{"formula": "rhombohedral ordered PbHf0.5Ti0.5O3", "sg": "R3m", "xc": "DFT (PBEsol)", "remark": "without LO-TO splitting", "top zone-centre optical mode [cm-1]": 809}
{"formula": "trigonal Ga2 Ni1 Zn1", "sg": "P-3m1", "case": "external pressure of 2 GPa", "xc": "PET-MAD-S 1.6 (machine-learned potential)", "remark": "without LO-TO splitting", "top zone-centre optical mode [cm-1]": 298}
{"formula": "orthorhombic As1 Ga1 In2 P2", "sg": "Imm2", "xc": "DFT (PBEsol)", "remark": "without LO-TO splitting", "top zone-centre optical mode [cm-1]": 332}
{"formula": "molybdenum disulfide (MoS2)", "case": "2D form, εyy = +1.6%, other strain components zero, y in-plane and ⊥ shortest lattice vector", "xc": "DFT-LDA", "remark": "without LO-TO splitting", "top zone-centre optical mode [cm-1]": 473}
{"formula": "B2 PtAl", "sg": "Pm-3m", "xc": "DFT (PBEsol)", "remark": "without LO-TO splitting", "top zone-centre optical mode [cm-1]": 226}
{"formula": "chalcopyrite zinc tin arsenide", "case": "external pressure of 6 GPa", "xc": "DFT (PBE)", "remark": "without LO-TO splitting", "top zone-centre optical mode [cm-1]": 263}
{"formula": "orthorhombic Ti1 W1", "sg": "Cmmm", "xc": "DFT (PBE)", "remark": "without LO-TO splitting", "top zone-centre optical mode [cm-1]": 232}
{"formula": "orthorhombic ordered Cd0.5Mg0.25Zn0.25S", "sg": "P222_1", "xc": "MACE-MPA-0 (machine-learned potential)", "remark": "without LO-TO splitting", "top zone-centre optical mode [cm-1]": 344}
{"formula": "rhombohedral bismuth selenide", "sg": "R-3m", "xc": "PBE+D3(BJ)", "remark": "without LO-TO splitting", "top zone-centre optical mode [cm-1]": 179, "experiment": "highest zone-centre phonon 178.2 cm⁻¹ (rhombohedral tetradymite, single crystal, 10 K, Raman scattering)"}
{"formula": "trigonal Cd1 Mg3 O6 Zn2", "sg": "P31m", "xc": "DFT (PBEsol)", "remark": "without LO-TO splitting", "top zone-centre optical mode [cm-1]": 548}
{"formula": "tetragonal Al4 Cu3 Ti7", "sg": "P4mm", "xc": "EAM (force field)", "remark": "without LO-TO splitting", "top zone-centre optical mode [cm-1]": 286}
{"formula": "HfTaSe4", "case": "sheet", "xc": "r2SCAN meta-GGA", "remark": "without LO-TO splitting", "top zone-centre optical mode [cm-1]": 248}
{"formula": "orthorhombic Ge1 Si11", "sg": "Pmm2", "xc": "MACE-MPA-0 (machine-learned potential)", "remark": "without LO-TO splitting", "top zone-centre optical mode [cm-1]": 418}
{"formula": "chloromagnesite (magnesium chloride)", "xc": "r²SCAN+D4", "remark": "without LO-TO splitting", "top zone-centre optical mode [cm-1]": 354}
{"formula": "trigonal ordered Ga0.5Al0.5As0.5Sb0.5", "sg": "P3m1", "xc": "PBE+D3(BJ)", "remark": "without LO-TO splitting", "top zone-centre optical mode [cm-1]": 327}
{"formula": "indium antimonide-I", "case": "+2% [001] uniaxial strain", "xc": "PBE+D3(BJ)", "remark": "without LO-TO splitting", "top zone-centre optical mode [cm-1]": 172, "experiment": "unstrained InSb (zincblende, F-43m): highest zone-centre phonon 179.6 cm⁻¹ (300 K, polarized micro-Raman)"}
{"formula": "cubic Ga3 Zr1", "sg": "Pm-3m", "xc": "PET-OMAD-S (machine-learned potential)", "remark": "without LO-TO splitting", "top zone-centre optical mode [cm-1]": 218}
{"formula": "tetragonal potassium bifluoride (KHF2)", "sg": "I4/mcm", "case": "(110) biaxial strain, ε = -2.4%", "xc": "DFT-LDA", "remark": "without LO-TO splitting", "top zone-centre optical mode [cm-1]": 1795, "experiment": "unstrained KHF2 (I4/mcm): highest zone-centre phonon 1450 cm⁻¹ (infrared absorption between 90 and 293 K)"}
{"formula": "tetragonal Ge1 O2 Pt1", "sg": "P4mm", "xc": "rev-vdW-DF2", "remark": "without LO-TO splitting", "top zone-centre optical mode [cm-1]": 599}
{"formula": "trigonal zinc germanium nitride (ZnGeN2)", "sg": "P3m1", "xc": "DFT (PBE)", "remark": "without LO-TO splitting", "top zone-centre optical mode [cm-1]": 736, "experiment": "ZnGeN2 (Pna21): highest zone-centre phonon 785.9 cm⁻¹ (single crystal, polarized micro-Raman)"}
{"formula": "hexagonal ordered Hf0.5Zr0.5", "sg": "P-6m2", "case": "ε_biax = +3% in the (0001) plane, all other strains zero", "xc": "PET-OMat-S (machine-learned potential)", "remark": "without LO-TO splitting", "top zone-centre optical mode [cm-1]": 109}
{"formula": "rhombohedral Bi1 Sb1 Se2 Te1", "sg": "R3m", "xc": "PBEsol+D3", "remark": "without LO-TO splitting", "top zone-centre optical mode [cm-1]": 187, "experiment": "highest zone-centre phonon 186.6 cm⁻¹ (5 K, polarised Raman scattering)"}
{"formula": "tetragonal Hf1 S1 Si1", "sg": "P4/nmm", "case": "(001) biaxial strain, ε = +2%", "xc": "DFT (PBE)", "remark": "without LO-TO splitting", "top zone-centre optical mode [cm-1]": 332}
{"formula": "rhombohedral ordered Mg0.5Hg0.5S", "sg": "R3m", "case": "(0001) biaxial strain, ε = -3%", "xc": "DFT (PBEsol)", "remark": "without LO-TO splitting", "top zone-centre optical mode [cm-1]": 349}